First-principles data

Crystal; Symmetry; System; experiment; Method; Remark; Result
AgSnGaF6; P312; -3% biaxial strain in the (11-20) plane, other dimensions held; -; DFT (PBEsol); -; theoretical energy band gap 2.4 eV
LaScAl2; P4/mmm; -; -; HSE06 hybrid DFT; -; volume 23 Å^3/atom
K2Na2MgZn3P4; No. 42; -; -; DFT (PBEsol); -; bulk modulus B0 32 GPa
GePTe3; R-3; +1.5% biaxial strain in the (0001) plane; -; rVV10; -; lowest zone-centre optic mode frequency (negative when imaginary) 37.79 cm-1
LaAu2In2; No. 139; -; -; DFT (PBEsol); -; bulk modulus B0 91 GPa
MgAg4P2; P42/mnm; -; -; PET-OMAD-S (machine-learned potential); without LO-TO splitting; highest phonon wavenumber at q = 0 (without LO–TO splitting) 375 cm-1
r-BN; R3m; +2% biaxial strain in the (0001) plane; unstrained BN (rhombohedral, R3m): a = 2.504, c = 10.01 Å (hexagonal axes), density = 2.25 g/cm³; r2SCAN+rVV10; -; "unit-cell edge length a 2.552 Å; c 9.688 Å; ρ_calc 2.262 g/cm3; mean NN distance 1.473 Å; shortest center-to-vertex distance in the B coordination polyhedron 1.473 Å; maximum first-shell bond length around boron 1.473 Å"
W3MoS3Se5; No. 156; -; -; PET-MAD-S 1.6+D3(BJ) (machine-learned potential); without LO-TO splitting; highest phonon wavenumber at q = 0 (without LO–TO splitting) 415 cm-1
CoNi2Ag; No. 166; -; -; HSE06 hybrid DFT; -; theoretical energy band gap 0.0 eV
Lu2Pd2PBiO2; No. 99; -; -; mBEEF; doubtful: it includes the strain energy of another functional's geometry; E_f -1.8 eV atom⁻¹
YCr2SiP; No. 107; -; -; r2SCAN+rVV10; not the ground state; E_f -0.7 eV atom⁻¹
LaAuZnGa2; No. 119; on the lattice of LaCuZnGa2; -; DFT (PBEsol); -; ρλ along the c-axis 11.09 10⁻¹⁶ Ω m²
CaCuMgSi2; I-4m2; on the lattice of CaAgMgSi2; -; DFT (PBEsol); -; lowest zone-centre optic mode frequency (negative when imaginary) 106.9 cm-1
hexagonal NiTe; -; -; volume = 18.15 Å³/atom (diffraction); r2SCAN meta-GGA; -; volume 18 Å^3/atom
MgNiO2; No. 141; +2% biaxial strain in the (001) plane; -; DFT (PBEsol); not the ground state; net magnetization 0.5 Bohr magnetons per atom
MgSiAsP; No. 24; -; -; DFT (PBEsol); doubtful; static k value 12
1T-PtTe2; -; +1% uniaxial strain along [11-20]; unstrained PtTe2 (P-3m1): volume = 24.43 Å³/atom (diffraction); r2SCAN meta-GGA; -; volume 26 Å^3/atom
CoFe3Cu; P2/m; -; -; PET-OMat-S (machine-learned potential); -; volume 12 Å^3/atom
CoIrGe2; No. 31; +2% uniaxial strain along [010]; -; DFT (PBEsol); -; volume 14 Å^3/atom
ZnCd2STe2; P3m1; -; -; HSE06 hybrid DFT; -; volume 30 Å^3/atom
ScZn2SbO6; No. 146; -; -; MACE-MPA-0 (machine-learned potential); -; volume 11 Å^3/atom
Au5GaSb; No. 123; -; -; MACE-MPA-0 (machine-learned potential); -; "C44 19.44 GPa; Poisson's ratio νH in the Hill approximation 0.457; longitudinal wave speed cL in a polycrystal 2.814 km/s; S-wave velocity of the polycrystalline material 0.790 km/s; Debye temperature ΘD from the average sound velocity 99.39 K"
MgSnAsP; No. 24; -; -; r2SCAN+D3(BJ); doubtful: it includes the strain energy of another functional's geometry; E_f -0.4 eV atom⁻¹
In3Ga2As2Bi3; No. 160; on the lattice of In3Ga2As2Sb3; -; SevenNet-0 (machine-learned potential); -; lowest zone-centre optic mode frequency (negative when imaginary) 15.06 cm-1
LiCuAl2Se4; No. 82; -; -; LC-ωPBE; -; theoretical energy band gap 7.8 eV
Pb3CdSe4; No. 12; -; -; DFT (PBEsol); doubtful; static k value 90
MgRuNiAl; No. 216; -; -; PET-OMat-S (machine-learned potential); without LO-TO splitting; highest phonon wavenumber at q = 0 (without LO–TO splitting) 342 cm-1
Ba2SrIn4O9; R32; -; -; DFT (PBEsol); -; "GH 41.39 GPa; aggregate Young's modulus Y (VRH) 111.0 GPa; C11 196.4 GPa; C12 97.15 GPa; C13 60.30 GPa; C33 214.8 GPa"
RbKBaSrBr6; R3; on the lattice of RbKBaSrI6; -; DD-r2SCANH; -; theoretical energy band gap 7.4 eV
Zr6CN5; No. 162; -; -; PET-MAD-S 1.6 (machine-learned potential); -; E_f -1.8 eV atom⁻¹
Ni3CuAl2; No. 156; -; -; r2SCAN meta-GGA; -; theoretical energy band gap 0.0 eV
Pt3Ni2Au; No. 123; at 5 GPa; -; HSE06 hybrid DFT; -; theoretical energy band gap 0.0 eV